Simulation summary

| crystal | space group | case | method | remark | result | observed |
|---|---|---|---|---|---|---|
| AgCuF₆ | R3̄ | under biaxial strain of +2.4% in the (112̄0) plane | GGA-PBEsol | - | volume 13.9 Å³ per atom | - |
| 2H-tin disulfide | P3̄m1 | under +0.75% shear between [11̄00] and [0001] | rev-vdW-DF2 | without LO-TO splitting | highest Γ-point phonon frequency 328 1/cm | unstrained SnS2 (P-3m1): highest zone-centre phonon = 339 cm⁻¹ (single crystal, room-temperature far-infrared reflectivity) |